| Formula | Space group | System | Functional | Remark | Result | experimental value |
|---|---|---|---|---|---|---|
| InGaAlAs3 | C2221 | - | LDA | - | V/N 24 Å3/atom | - |
| La2Sc3P4As | Imm2 | biaxial ε∥ = +2.4%, (010) plane | HSE06 | - | average DOS within approximately ±0.2 eV of the Fermi level 0.048 states/eV per atom; energy relative to the unstrained structure 15.72 meV per atom; mean in-plane stress σ∥ (positive = tensile) 4.357 GPa | - |
| lithium strontium phosphide (LiSrP) | P4/nmm | - | r2SCAN | - | average κL at room temperature 3.736 W m-1 K-1; phonon thermal conductivity κph in the plane normal to c at room temperature 4.098 W m-1 K-1; lattice contribution to the c-axis thermal conductivity at room temperature 3.010 W m-1 K-1; direction-averaged lattice contribution to the thermal conductivity at room temperature with every element isotopically pure 3.780 W m-1 K-1 | - |
| RbCrSe2 | R3m | - | r2SCAN | - | magnetic moment 0.8 μB/atom | - |
| Mg2Zn3Al | R-3m | -1.6% biaxial strain in the (0001) plane | PET-OMAD-S (machine-learned potential) | without LO-TO splitting | maximum zone-center phonon frequency (no LO-TO splitting) 349 cm-1 | - |
| iron germanide (FeGe2) | P42/mnm | - | PBEsol | - | enthalpy of formation -0.1 eV atom⁻¹ | - |
| gamma′-Ni3Al | Pm-3m | -1% uniaxial strain along [001] | PBEsol | - | V/N 11 Å3/atom | - |
| TaMn4Pt | F-43m | - | MS0 | - | enthalpy of formation 0.0 eV atom⁻¹ | - |
| LuZr3 intermetallic | P4/mmm | - | vdW-DF-cx | - | average DOS within approximately ±0.2 eV of the Fermi level 1.553 states/eV per atom; ⟨vF⟩ 2.835 10⁵ m/s | - |
| Mg2GeO4 | I-42d | - | r2SCAN | - | maximum phonon frequency at Γ (simulation cell) 781.3 cm-1 | - |
| Cu3Sn intermetallic | Pm-3m | - | PBEsol | - | V/N 14 Å3/atom | Cu3Sn (Cmcm): volume 14.27 Å³/atom (293 K, diffraction) |
| Nb2CrMn intermetallic | Fm-3m | [001] axis strained by +2%, remaining dimensions unchanged | HISS | without LO-TO splitting | maximum zone-center phonon frequency (no LO-TO splitting) 290 cm-1 | - |
| sodium silver strontium sulfide (NaAg3Sr2S4) | Cm | - | PET-OMat-S (machine-learned potential) | - | V/N 23 Å3/atom | - |
| Mg2Ga intermetallic | P63/mmc | - | HSE06 | - | average DOS within approximately ±0.2 eV of the Fermi level 0.348 states/eV per atom | - |
| La2NiZn intermetallic | Amm2 | biaxial ε∥ = -1.5%, (001) plane | r2SCAN+SOC | - | average DOS within approximately ±0.2 eV of the Fermi level 0.896 states/eV per atom; ⟨vF⟩ 2.465 10⁵ m/s | - |
| lanthanum gallium iron oxide (La2GaFeO6) | R-3 | - | PBEsol+DMFT | not the ground state | largest paramagnetic-state d-shell local moment at long times 4.673 μ_B; largest instantaneous d-shell magnetic moment 4.704 μ_B | - |
| Co3Pt6Ni2Pd intermetallic | P-1 | - | MACE-MPA-0 (machine-learned potential) | - | elastic-constant Debye temperature TD 332.9 K | - |
| ZrTiRu intermetallic | I4mm | - | PBEsol | - | V/N 17 Å3/atom | - |
| Zn2Si2P2SbAs | P1 | - | HSE06 | - | calculated band-gap energy 1.5 eV | - |
| wurtzite CdO | - | - | SCAN | - | V/N 16 Å3/atom | CdO (Fm-3m): volume 12.94 Å³/atom (diffraction) |
| BiSbSSe2 | Cm | - | optB86b-vdW | - | average electron effective mass 0.18 m_e | - |
| LiTiNO | P-6m2 | - | r2SCAN | - | mh* (harmonic average over directions) 1.143 m_e | - |
| ZrGa2-type TiAl2 | - | biaxial ε∥ = -3%, (100) plane | PBEsol+DMFT | - | largest paramagnetic-state d-shell local moment at long times 0.158 μ_B; largest instantaneous d-shell magnetic moment 1.652 μ_B; quasiparticle mass enhancement 1.157 | - |
| Cs2PdH3Cl | Amm2 | - | LC-ωPBE | - | V/N 26 Å3/atom | - |
| manganese silicide (Mn3Si) | P63/mmc | in the Mn3Ge lattice | HSE06 | - | calculated band-gap energy 0.0 eV | unstrained Mn3Si (Fm-3m): band gap 0 eV (metallic, no gap) |
| silver vanadium telluride (Ag3VTe4) | P-43m | biaxial ε∥ = +2%, (110) plane | MN15-L | - | calculated band-gap energy 0.6 eV | - |
| Ba2Sc2Ag2S4TeSe | Amm2 | - | rMS-RPBEl | - | average electron effective mass 0.97 m_e | - |
| tantalum niobium cobalt silicide (TaNbCo2Si2) | P-4m2 | biaxial ε∥ = -1.5%, (001) plane | WC | - | energy relative to the unstrained structure 8.446 meV per atom; mean in-plane stress σ∥ (positive = tensile) -6.288 GPa | - |
| wurtzite CdS | - | [1-100] axis strained uniaxially by -2.25% | HISS+SOC | - | calculated band-gap energy 2.6 eV | unstrained CdS (wurtzite, P63mc): band gap 2.5 eV |
| Sc6In4GaSn | I4/mmm | - | TM | - | enthalpy of formation -0.6 eV atom⁻¹ | - |
| Sb2O2Te | I4/mmm | - | HSE06 | - | V/N 18 Å3/atom | - |
| SrIn2I4 | C2/m | at 4 GPa | PBEsol | - | V/N 32 Å3/atom | - |